Sn₂PtS₄Se₂ (P-3m1) by DFT-LDA -> calculated band gap 0.16 eV
Mg₃PAs (Cmme), under biaxial strain of -3% in the (100) plane by DFT (PBE) -> energy relative to the unstrained cell 16.29 meV/atom, mean in-plane stress, positive in tension -3.956 GPa
Hf2ZrTaSe8 (P2/m), +1% uniaxial strain along [010] by DFT (r2SCAN) (remark: doubtful) -> density of states within about 0.4 eV of the Fermi level 0.246 states/eV per atom
hafnium(IV) nitride (I-43d) by HSE06@PBE -> calculated smallest direct gap 3.069 eV [measured: Hf3N4 (cubic Th3P4 type, I-43d): band gap 1.8 eV (nearly direct; spectroscopy combined with theory, soft X-ray spectroscopy)]
molybdenum mononitride (P6₃/mmc), under biaxial strain of +1% in the (0001) plane by DFT (PBEsol) -> volume 10.0 Å³/atom [measured: unstrained MoN (P63mc): volume 10.01 Å³/atom (diffraction)]
ScAl3O6 (Pm) by SevenNet-l3i5 (machine-learned potential) -> formation energy -2.98 eV/atom
TiSiO4 (Cmmm) by DFT (PBEsol) -> lowest optical phonon at the zone centre (negative if imaginary) 85.96 cm⁻¹
Y2InGaO6 (P-6m2), +1% uniaxial strain along [11-20] by DFT (PBEsol) -> electron effective mass 0.37 m_e
PbHg₆S₇ (R3m) by PBE+D3 -> formation energy -0.33 eV/atom
Mg4As2O9 (P-3), P-3 order with 67% unlike pairs by optB86b-vdW (remark: doubtful: it includes the strain energy of another functional's geometry) -> formation energy -2.24 eV/atom
Ge₃Si₃N₈ (Cc), pressurized to 10 GPa by HSE06@PBE -> calculated band gap 5.46 eV
CsTiBr₃ (P6₃/mmc) by DFT (PBEsol) -> volume 29.8 Å³/atom [measured: volume 32.27 Å³/atom (diffraction)]
MgHgBr₄, two-dimensional (2D) nanosheet by DFT (r2SCAN) -> formation energy -1.22 eV/atom
Pd₅CoSi₂Ge (Pm) by MACE-MPA-0 (machine-learned potential) (remark: without LO-TO splitting) -> highest zone-center phonon 361 cm-1
ZnCd3Se4 (P-43m) by DFT (PBE) -> hole mass (harmonic mean over directions) 0.163 m_e, shear modulus (Hill average) 17.60 GPa, Young's modulus (Hill average) 47.03 GPa, elastic constant C11 62.07 GPa, elastic constant C12 40.79 GPa
germanium selenide (Ibam) by rev-vdW-DF2 -> energy relative to the rocksalt structure 102.0 meV/atom
coesite (silica), under biaxial strain of +1.5% in the (001) plane by PET-OMat-S (machine-learned potential) -> energy relative to the unstrained cell 3.438 meV/atom, mean in-plane stress, positive in tension 3.094 GPa
KLaCr₂O₆ (P4/mmm), pressurized to 8 GPa by DFT (PBE) -> density of states within about 0.2 eV of the Fermi level 0.485 states/eV per atom, spin polarisation near the Fermi level 99.27 %, largest spin moment on one atom 1.529 μB
InGaN₂ (P-4m2), under biaxial strain of -1% in the (001) plane by GFN1-xTB (tight binding) -> energy relative to the unstrained cell 1.061 meV/atom, mean in-plane stress, positive in tension -1.154 GPa
1T-vanadium diselenide (P-3m1) by rVV10 -> magnetic moment 0.26 μB/atom
CsCl-type MgPd (Pm-3m) by r²SCAN+rVV10 -> density of states within about 0.2 eV of the Fermi level 0.413 states/eV per atom
Ba₂TiPbO₆ (Fm-3m) by SevenNet-l3i5 (machine-learned potential) -> formation energy -2.39 eV/atom
NbWSi₄ (C2/m), under biaxial strain of -2% in the (001) plane by DFT (r2SCAN) -> longest distance from Si to its first shell of neighbours 2.708 Å, strain normal to the (001) plane 1.387 %
WMo3N4 (P-3m1) by DFT (PBE) -> density of states within about 0.2 eV of the Fermi level 0.352 states/eV per atom
MgCr2O4 (Cmc21) by DFT (PBE) (remark: doubtful) -> hole mass (harmonic mean over directions) 8.587 m_e
lead telluride (P6₃/mmc) by GFN1-xTB (tight binding) -> energy relative to the rocksalt structure 2.25 meV/atom
W₂MoS₆, two-dimensional (2D) nanosheet by HSE06@PBE -> electron affinity 3.50 eV
NbAl₅ (P6₃22), -1.6% [0001] uniaxial strain by DFT (PBE) (remark: doubtful: the average over energy may be far from the value at the Fermi level itself, and can even change the other way) -> density of states within about 0.4 eV of the Fermi level 0.493 states/eV per atom
Ga₂BAsSb₂ (P3m1) by PET-MAD-S 1.6 (machine-learned potential) -> lowest optical phonon at the zone centre (negative if imaginary) 48.98 cm⁻¹
AlInAs2 (P-3m1) by rVV10 -> volume 26.4 Å³/atom
Sc₂Ti₂O₇ (Fd-3m) by MACE-MPA-0 (machine-learned potential) -> volume 10.9 Å³/atom
VSnAs₂Cl₂ (P2/m) by HSEsol -> largest spin moment on one atom 1.428 μB